Calculated properties

Calculations on Ni4CoSi10 (space group R-3m, #166) with PET-OMat-S (machine-learned potential) yield a C44 of 40.79 GPa, a νH of 0.360, a longitudinal wave speed cL in a polycrystal of 6.501 km/s, a polycrystalline transverse sound velocity of 3.040 km/s and an elastic Debye temperature θD of 431.6 K.

With MACE-MPA-0 (machine-learned potential), we obtain for TlGaTe2 (thallium gallium telluride) (space group P4/mmm, #123) a cell volume per atom of 30.9 Å³ per atom. In the lab, TlGaTe2 (I4/mcm) shows a volume of 30.48 Å³/atom (diffraction).

With DFT-PBE, we obtain for zinc-blende ZnS (space group F-43m) (+2.4% uniaxial strain along [111]) a calculated min. direct gap of 2.096 eV. When unstrained ZnS (sphalerite, F-43m) is measured, the band gap is 3.6 eV.

With DFT-PBEsol, we obtain for B3 beryllium selenide a static relative permittivity of 7.7.

Calculations on NbInBa4O8 (space group C2/m, #12) (12 GPa) with HSE06@PBE yield a calculated min. direct gap of 4.649 eV.

Calculations on Pb3Na (space group P4/mmm, #123) with DFT-PBEsol yield a cell volume per atom of 28.5 Å³ per atom. Experiment gives Pb3Na (Pm-3m) a volume of 29.13 Å³/atom (diffraction).

With DFT-PBE, we obtain for CoNd2SiGe (space group C2/m, #12) a cell volume per atom of 21.2 Å³ per atom.

Calculations on AlScGa2O6 (space group P1, #1) ((100)-plane biaxial strain: +1%) with DFT-r2SCAN yield an electron effective mass m* of 0.37 mₑ.